First-principles data

Compound  Symmetry  System  Method  Remark  Result  measured
FeCo4Ga5  #123  -  r²SCAN  doubtful  E_f -0.2 eV/atom  -
SnPb4S2Te3  I4mm  -  GGA-PBEsol  -  a 4.409 Å; c-axis length 30.90 Å; density ρ 7.710 g/cc; mean NN distance 2.979 Å  -
SrCu  #139  -  vdW-DF-cx  -  V/N 31 Å³/atom  -
C5H4N2O3Te2  #2  -  HSE06+D3  -  density ρ 2.889 g/cc; mean NN distance 1.271 Å; a 6.374 Å; length of lattice vector b 8.160 Å; c-axis length 10.11 Å; average nearest-neighbor distance at the 2-coordinate Te site 2.112 Å  -
ZrNi2Si2  I4/mmm  +2% biaxial strain in the (100) plane  r²SCAN  -  V/N 14 Å³/atom  unstrained ZrNi2Si2 (I4/mmm): volume = 13.61 Å³/atom (diffraction)
Mo4AlGeC2  P-6m2  on the lattice of Nb4AlGeC2  r²SCAN  -  mean NN distance 2.326 Å; average nearest-neighbor distance at the 3-coordinate Mo site 2.156 Å  -
C2F6Hg2O6S2  P-1  at 6 GPa  HSE06+D3(BJ)  -  V/N 12 Å³/atom  C2F6Hg2O6S2 (P-1) at ambient pressure: volume = 15.53 Å³/atom (diffraction)
TiPt2Al4  #166  -  SevenNet-l3i5 (machine-learned potential)  -  lowest ω_opt(Γ) (< 0 if imaginary) 78.39 cm-1  -
C6H2B2Cl2O4  #2  at a pressure of 2 GPa  DD-RSH-CAM  -  calculated minimum vertical band gap 6.059 eV  -
neon (Ne)  #194  -  HSEsol  -  calculated electronic band gap 14.8 eV  Ne (solid, Fm-3m): band gap = 21.42 eV (exciton absorption spectrum)
TiTa5NiPt  Pmm2  -  r²SCAN  -  V/N 16 Å³/atom  -
TiRu2Al5  #8  -  HSE12s  -  V/N 15 Å³/atom  -
YScN2  #12  ε_[010] = -4.5%, uniaxial  r²SCAN  -  longest center-to-vertex distance in the Y coordination polyhedron 2.440 Å; average strain perpendicular to the loading direction 0.910 %  -
BAl6P2As5  #44  -0.5% equibiaxial strain in (001)  r²SCAN  -  longest center-to-vertex distance in the Al coordination polyhedron 2.431 Å; strain along the (001) plane normal 0.419 %  -
Mn6CN2  #162  at a pressure of 5 GPa  GGA-PBEsol  -  DOS within ~0.2 eV of EF 0.851 states/eV per atom; spin polarization near the Fermi level 12.43 %; max. atomic spin moment ms 1.753 μ_B; magnetocrystalline anisotropy energy (MAE, easy axis positive) 0.051 meV/atom; volumetric magnetocrystalline anisotropy Kmc (positive for easy axis, negative for easy plane) 0.885 MJ/m³; orbital moment m_orb of the most strongly magnetic element 0.010 μ_B  -
Ti3Ta5  #123  -  MACE-MPA-0 (machine-learned potential)  doubtful: it relaxed to a cell whose proportions differ from the given one's by over 8%  V/N 18 Å³/atom  -